DFT results

Q: What does DFT-r2SCAN give for CaMg5Pt6 (No. 65)?
A: The cell volume per atom is 16 Å³ per atom.

Task: estimate the DFT-PBEsol result for Ni2AuGa(001) surface (No. 51) (d_slab = 12.3 Å).
Answer: mean density of states in a window of roughly ±0.2 eV centred on EF 0.513 states/eV per atom

Q: What does PET-OMat-S (machine-learned potential) give for PbCdSnS3 (P3m1)?
A: The cell volume per atom is 24 Å³ per atom.

Q: What does DFT-PBEsol give for Ni substituting for Rh in RhAuSn2 (P-3m1) (1 in 9)?
A: The mean density of states in a window of roughly ±0.4 eV centred on EF is 0.458 states/eV per atom.

Task: estimate the DFT-r2SCAN result for an antimony atom occupying an arsenic lattice site in BaPtAs2O8 (No. 12) (1 out of 6) (remark: doubtful: two programs disagree under PBEsol).
Answer: substitutional energy 0.9 eV

Task: estimate the r2SCAN+D3(BJ)-ATM result for CsOsNO3(010) surface (No. 62) (d_slab = 7.3 Å).
Answer: EA 3.9 eV

Task: estimate the DFT-HSE06 result for a neutral yttrium-on-copper antisite in YPt2Cu (No. 123) (32-atom supercell, elemental reference states) (remark: doubtful: it includes the strain energy of another functional's geometry).
Answer: defect formation enthalpy ΔHf 0.3 eV

Q: What does N12 give for LiRhSe2(10-10) surface (No. 164) (d_slab = 6.5 Å)?
A: The workfunction is 5.0 eV.

Q: What does DFT-r2SCAN give for a neutral aluminum vacancy (14-fold site) in CaFe4Al8 (No. 12) (26-atom supercell, elemental reference states) (remark: doubtful: it includes the strain energy of another functional's geometry)?
A: The defect formation enthalpy ΔHf is 2.3 eV.

Task: estimate the optB88-vdW result for a neutral interstitial lithium atom in CuBi3O6 (No. 10) (40-atom supercell, elemental reference states) (remark: doubtful: it includes the strain energy of another functional's geometry).
Answer: defect formation enthalpy ΔHf -1.7 eV

Experiment gives bulk PdSeS (alloy, Pbca) a band gap of 0.65 eV.
Task: estimate the HSE06+D3(BJ) result for an ultrathin sheet of PdSeS (No. 156) (layer count 5).
Answer: calculated band gap Eg 0.0 eV

Task: estimate the DFT-r2SCAN result for the (100) surface of PdPb2 (I4/mcm) (6.9 Å film).
Answer: specific surface energy 0.4 J/m^2

Q: What does PBEsol+DMFT give for lithium iron(III) oxide (No. 63)?
A: The calculated band gap Eg is 3.9 eV.

Task: estimate the DFT (LDA) result for the (010) surface of W3Mo2Ni (Amm2) (9.7 Å film) (remark: doubtful: it includes the strain energy of another functional's geometry).
Answer: specific surface energy 3.6 J/m^2

In the lab, undoped MgGeO3 (Pbca) shows an optical gap of 5.68 eV (polycrystal, 295 K, diffuse reflectance).
Q: What does DFT-PBEsol give for a niobium atom occupying a germanium lattice site in magnesium metagermanate ilmenite (1 out of 8)?
A: The calculated widest DOS gap near the Fermi level EF is 3.702 eV and the calculated energy gap between occupied and unoccupied states is 0.000 eV.

Q: What does DFT-PBEsol give for Na substituting for V in VIr3 (Pm-3m) (1 in 8)?
A: The mean density of states in a window of roughly ±0.4 eV centred on EF is 0.654 states/eV per atom.